r2SCAN+rVV10 run on orthorhombic InAl4Sb5 in Imm2 finished: highest phonon frequency = 335 cm-1, highest longitudinal phonon frequency at gamma = 330 cm-1, mean phonon frequency = 183 cm-1, Debye temperature of the mean phonon frequency = 350 K, widest phonon gap = 100 cm-1, zero point energy = 34.0 meV/atom
r2SCAN meta-GGA run on orthorhombic SrLu2O4 in Cmcm finished: highest phonon frequency = 627 cm-1, highest longitudinal phonon frequency at gamma = 627 cm-1, mean phonon frequency = 284 cm-1, Debye temperature of the mean phonon frequency = 545 K, widest phonon gap = 8 cm-1, zero point energy = 52.9 meV/atom
r2SCAN meta-GGA run on CaAgSb in Pnma finished: highest phonon frequency = 211 cm-1, mean phonon frequency = 114 cm-1, Debye temperature of the mean phonon frequency = 218 K, widest phonon gap = 0 cm-1, zero point energy = 21.1 meV/atom, isochoric specific heat at 298 K = 0.269 J/(g K)
r2SCAN+rVV10 run on Pb2Bi2Se5 in P-3m1 finished: highest phonon frequency = 174 cm-1, mean phonon frequency = 95 cm-1, Debye temperature of the mean phonon frequency = 181 K, widest phonon gap = 0 cm-1, zero point energy = 17.6 meV/atom, isochoric specific heat at 298 K = 0.179 J/(g K)
r2SCAN meta-GGA run on cubic VCoSi in F-43m finished: highest phonon frequency = 426 cm-1, highest longitudinal phonon frequency at gamma = 422 cm-1, mean phonon frequency = 293 cm-1, Debye temperature of the mean phonon frequency = 562 K, widest phonon gap = 27 cm-1, zero point energy = 54.5 meV/atom
r2SCAN+rVV10 run on Cu3(SeO3)2F2 in C2/m finished: highest phonon frequency = 871 cm-1, highest longitudinal phonon frequency at gamma = 858 cm-1, mean phonon frequency = 326 cm-1, Debye temperature of the mean phonon frequency = 626 K, widest phonon gap = 61 cm-1, zero point energy = 60.7 meV/atom
r2SCAN+rVV10 run on SrBiCuSe3 in P21/m finished: highest phonon frequency = 195 cm-1, highest longitudinal phonon frequency at gamma = 195 cm-1, mean phonon frequency = 110 cm-1, Debye temperature of the mean phonon frequency = 211 K, widest phonon gap = 0 cm-1, zero point energy = 20.5 meV/atom
r2SCAN meta-GGA run on orthorhombic ZnInGaO4 in Cmcm finished: highest phonon frequency = 746 cm-1, highest longitudinal phonon frequency at gamma = 746 cm-1, mean phonon frequency = 345 cm-1, Debye temperature of the mean phonon frequency = 662 K, widest phonon gap = 0 cm-1, zero point energy = 64.2 meV/atom
r2SCAN+U run on orthorhombic Ca2MnO3 in Immm finished: highest phonon frequency = 560 cm-1, highest longitudinal phonon frequency at gamma = 560 cm-1, mean phonon frequency = 284 cm-1, Debye temperature of the mean phonon frequency = 545 K, widest phonon gap = 0 cm-1, zero point energy = 52.8 meV/atom
r2SCAN+rVV10 run on CsSCN in Pnma finished: highest phonon frequency = 2112 cm-1, highest longitudinal phonon frequency at gamma = 2112 cm-1, mean phonon frequency = 383 cm-1, Debye temperature of the mean phonon frequency = 734 K, widest phonon gap = 1283 cm-1, zero point energy = 71.2 meV/atom; vs measured: Debye temperature 132 K (from elastic constants, from room-temperature ultrasonic elastic constants)
r2SCAN meta-GGA run on triclinic Rb2Li2GeO4 in P-1 finished: highest phonon frequency = 792 cm-1, highest longitudinal phonon frequency at gamma = 792 cm-1, mean phonon frequency = 328 cm-1, Debye temperature of the mean phonon frequency = 630 K, widest phonon gap = 30 cm-1, zero point energy = 61.0 meV/atom
r2SCAN+rVV10 run on MgCd2ZnTe4 in I-4 finished: highest phonon frequency = 274 cm-1, highest longitudinal phonon frequency at gamma = 274 cm-1, mean phonon frequency = 123 cm-1, Debye temperature of the mean phonon frequency = 236 K, widest phonon gap = 65 cm-1, zero point energy = 22.8 meV/atom